Calculated properties

formula & symmetry & system & functional & result & lab value \\
\hline
ZrC$_{12}$ & Fm$\bar{3}$m & - & GGA-PBEsol & crystallographic density D$_{x}$ 4.308 g/cm³; average nearest-neighbor distance 1.546 Å; lattice parameter a 7.133 Å; ⟨d⟩ from the C site to its 5 NNs 1.726 Å & - \\
Cu$_{2}$Ni & I4/mmm & under biaxial strain of +0.8% in the (001) plane & PET-MAD-S 1.6 (machine-learned potential) & average volume per atom 11.1 Å3/atom & - \\
In2GaN2Sb & P3m1 & - & GGA-PBE & N(E) within ~0.2 eV of E$_{F}$ 0.209 states/eV per atom & - \\
TiSn2S6 & - & sheet & GGA-PBEsol & valence band maximum below the vacuum level 6.35 eV & - \\
MgCd$_{3}$Se$_{3}$Te & P3m1 & +0.5% [11$\bar{2}$0] uniaxial strain & GGA-PBEsol & hole effective mass m$_{h}$* harmonically averaged over directions 0.318 m₀; energy difference ΔE with respect to the unstrained lattice 0.076 meV per atom; uniaxial tensile stress (negative in compression) 0.196 GPa & - \\
CdZnS2 & P3m1 & P3m1 order with 25% unlike pairs & PET-MAD-S 1.6 (machine-learned potential) & average volume per atom 22.4 Å3/atom & - \\
W3MoGe3Si5 & P4mm & +1.2% biaxial strain in the (001) plane & GGA-PBE & N(E) within ~0.4 eV of E$_{F}$ 0.160 states/eV per atom & - \\
PbFCl-type barium hydride bromide & - & - & vdW-DF-cx & average volume per atom 24.4 Å3/atom & volume = 25.79 Å³/atom (diffraction) \\
SnGe7 & P3m1 & +3% biaxial strain in the (0001) plane & HSE03 & calculated band gap 0.00 eV & SnGe7 (alloy, Fd-3m): band gap = 0.49 eV (film, 4 K, photoluminescence peak) \\
Hf5Zr2C7 & I4/mmm & - & GGA-PBEsol & lattice parameter a 3.270 Å; unit cell dimension c 32.35 Å; crystallographic density D$_{x}$ 11.12 g/cm³; average nearest-neighbor distance 2.303 Å; smallest first-neighbour distance of carbon 2.293 Å; maximum first-shell bond length around carbon 2.326 Å & - \\
LiNbO2 & P63/mmc & -0.5% biaxial strain in the (0001) plane & GW (G₀W₀@PBE) & calculated band gap 2.38 eV & - \\
rutile-type calcium dibromide & - & -1% [110] uniaxial strain & GGA-PBEsol & calculated minimum direct energy gap 4.363 eV & - \\
Sr2HfSnO6 & I4/m & -1% biaxial strain in the (001) plane & GGA-PBEsol & lattice parameter a 5.645 Å; unit cell dimension c 8.283 Å; crystallographic density D$_{x}$ 7.152 g/cm³; average nearest-neighbor distance 2.154 Å; smallest first-neighbour distance of strontium 2.582 Å; maximum first-shell bond length around strontium 2.822 Å & - \\
WMoN2 & P-3m1 & - & AM05 & N(E) within ~0.2 eV of E$_{F}$ 0.449 states/eV per atom; Fermi-surface average of v$_{F}$ 7.279 10⁵ m/s & - \\
ZnMgNF & P$\bar{6}$m2 & ε$_{biax}$ = -3% in the (0001) plane, all other strains zero & GGA-PBEsol & min. optical phonon freq. at Γ (imag. as negative) 135.5 cm⁻¹ & - \\
Lu$_{2}$YLaO$_{6}$ & P4/mmm & - & r²SCAN & effective mass of electrons 0.74 m₀ & - \\